DFT results

| crystal | symmetry | system | measured | functional | remark | ionization energy [eV] |
|---|---|---|---|---|---|---|
| α-tin monoselenide | - | ultrathin sheet, 1 layer thick | SnSe (orthorhombic (GeS-type, Pnma)): ionisation energy = 4.92 eV ((100) face, XPS secondary cut-off) | LDA | - | 4.38 |
| ordered Sc0.5Al0.5N | P-6m2, #187 | (11-20)-oriented surface, t_film = 5.2 Å | - | HSE06 | - | 4.18 |
| 3R-tungsten disulphide | R3m, #160 | ultrathin sheet, 2L | WS2 (R3m): ionisation energy = 5.74 eV (film, 1 layer) | optB88-vdW | doubtful | 5.43 |
| ZnO | P42/mnm | (110) surface, 13.7 Å film | ZnO (P63mc): ionisation energy = 7.82 eV (photoemission threshold) | PBEsol | - | 5.98 |
| phenacite-type germanium(IV) nitride | - | (0001)-oriented surface, t_film = 4.7 Å | - | HSE06@PBE | - | 6.93 |
| rocksalt lithium chloride | Fm-3m, #225 | (110)-oriented surface, t_film = 14.6 Å | - | PBE+D3(BJ) | - | 6.79 |
| ordered Ge0.5Si0.5O2 | C222_1, #20 | (110)-oriented surface, t_film = 15.0 Å | - | PBEsol | - | 8.31 |
| Zn-Bi compound ZnBi | Pbca, #61 | (001)-oriented surface, t_film = 8.3 Å | - | PBEsol | - | 4.11 |
| tetragonal platinum monosulfide | - | (101)-oriented surface, t_film = 9.0 Å | - | PBE | - | 5.32 |
| ZnGeN2 | R3m | (11-20) surface, 9.7 Å film | - | vdW-DF2 | - | 5.66 |
| layered hexagonal aluminum nitride | - | (0001)-oriented surface, t_film = 14.6 Å | AlN (P63mc): ionisation energy = 9.5 eV (air-exposed epitaxial film, unchanged after sputter and anneal, synchrotron ARUPS) | HSE06@PBE | - | 6.00 |
| Al6As4SbP | Cm | (010) surface, 18.4 Å film | - | LDA | - | 5.27 |
| ordered In0.4Ga0.6As | C2, #5 | (100)-oriented surface, t_film = 18.5 Å | - | PBE | - | 4.70 |
| HfTiN2Cl2 | P21/m | sheet, 2 layers | - | revPBE | - | 6.32 |
| ordered Sn0.5Ge0.5Se | P2_1/m, #11 | ultrathin sheet, 1 layer thick | - | HSE06@PBE | - | 5.00 |
| table salt | - | (110)-oriented surface, t_film = 12.1 Å | NaCl (Fm-3m): ionisation energy = 8.54 eV (photoelectric threshold) | MS2 | - | 6.52 |
| YScN2 (yttrium scandium nitride) | C2/m, #12 | (010)-oriented surface, t_film = 8.3 Å | - | PBE | - | 2.95 |
| boron nitride | - | ultrathin sheet | - | PBEsol | - | 5.89 |
| t-hafnia | - | (100)-oriented surface, t_film = 10.7 Å | - | HSE06@PBE | - | 6.90 |
| LaAsTe | Pnma, #62 | (010)-oriented surface, t_film = 8.3 Å | - | r2SCAN | - | 4.30 |
| AlBN2 | P3m1, #156 | (11-20)-oriented surface, t_film = 5.7 Å | - | LDA | - | 5.39 |
| hexagonal zinc sulphide | - | (11-20)-oriented surface, t_film = 5.8 Å | ZnS (phase not stated): ionisation energy = 7.5 eV (photothreshold) | PBE | - | 6.26 |
| zincblende mercuric selenide | - | (110)-oriented surface, t_film = 8.7 Å | HgSe (F-43m): ionisation energy = 5.8 eV (photoelectric threshold) | rSCAN | - | 5.62 |
| ordered ZnSe0.5S0.5 | P3m1, #156 | (11-20)-oriented surface, t_film = 9.7 Å | - | PBEsol | - | 5.85 |